Simulation summary

Calculations on B1 aluminium nitride (+1.2% shear deformation between [001] and [110]) with PBE+D3(BJ) yield a theoretical electronic band gap of 4.44 eV. Measurements on unstrained AlN (2H, P63mc) find a band gap of 6.2 eV (300 K).
Calculations on 3R-molybdenum(IV) selenide (under biaxial strain of +1% in the (0001) plane) with rev-vdW-DF2 yield a theoretical electronic band gap of 0.78 eV. In experiments on MoSe2 (R3m), the optical gap is 1.54 eV (nanostructure, 1 layer, photoluminescence).
Calculations on tetragonal Tc2ThSi2 [I4/mmm, no. 139] (under biaxial strain of -0.8% in the (001) plane) with DFT-PBEsol yield a theoretical electronic band gap of 0.00 eV.
Calculations on Sr2FeCoO6 [Fm-3m] with DFT-r2SCAN yield a theoretical electronic band gap of 0.00 eV.
With r²SCAN+rVV10, we obtain for rhombohedral rhenium(VI) chloride (ReCl6) [R-3, no. 148] (-3% [0001] uniaxial strain) a theoretical electronic band gap of 0.00 eV.
Calculations on monoclinic Cd2Ba3Sb4 [C2/m, no. 12] (+2% [010] uniaxial strain) with WC yield a theoretical electronic band gap of 0.00 eV.
Calculations on monoclinic Nb2TiN3 [C2/m, no. 12] (under biaxial strain of +1.5% in the (001) plane) with DFT-r2SCAN yield a theoretical electronic band gap of 0.00 eV.
Calculations on a two-dimensional crystal of CdSiSeTe2 (uniaxially strained in-plane by +1%, normal to a shortest lattice vector) with PBE+SOC yield a theoretical electronic band gap of 0.00 eV.
With HSEsol, we obtain for trigonal ScGe2SbTe5 [P3m1, no. 156] a theoretical electronic band gap of 0.69 eV.
Calculations on trigonal Zn5CdO6 [P3m1, no. 156] with HSE06@PBE yield a theoretical electronic band gap of 1.71 eV.
Calculations on a sheet of Bi2Te3 (+3% uniaxial strain along a shortest lattice vector) with HSE06@PBE yield a theoretical electronic band gap of 1.26 eV.
Calculations on tetragonal Si2GeC [P-4m2, no. 115] (-0.8% [110] uniaxial strain) with DFT-PBEsol yield a theoretical electronic band gap of 0.00 eV.